AM05 run on pyrite-type osmium diselenide finished: lattice constant a = 5.928 Å [measured: a = 5.945 Å (pyrite type)]
HSEsol run on ThCr2Si2-type BaPd2As2 (space group I4/mmm) finished: volume = 20.2 Å³ per atom
HSEsol run on spinel zinc thiochromite finished: isotropic shear modulus = 48.2 GPa, isotropic Young's modulus = 125 GPa, isotropic Poisson's ratio = 0.298, elastic constant C11 = 153 GPa, elastic constant C12 = 78.4 GPa, elastic constant C13 = 78.4 GPa
PBE+D3 run on TlBiS2 (space group R-3m) finished: formation energy = -0.47 eV per atom
r²SCAN+rVV10 run on orthorhombic CrAs (chromium arsenide) (space group Pnma) finished: isotropic shear modulus = 69.2 GPa, isotropic Young's modulus = 171 GPa, isotropic Poisson's ratio = 0.234, elastic constant C11 = 187 GPa, elastic constant C12 = 73.8 GPa, elastic constant C13 = 73.2 GPa
HSE06+D3 run on FeV2O4 (space group Fd-3m) (remark: D3 may have made this false) finished: formation energy = -2.43 eV per atom
SCAN run on cubic gallium arsenide (remark: without LO-TO splitting) finished: highest zone-center phonon frequency = 267 cm⁻¹ [measured: highest zone-centre phonon = 267.5 cm⁻¹ (zone-centre TO phonon)]
optB88-vdW run on RbOs2O6 (space group Fd-3m) finished: lattice constant a = 10.181 Å [measured: a = 10.114 Å (300 K, diffraction)]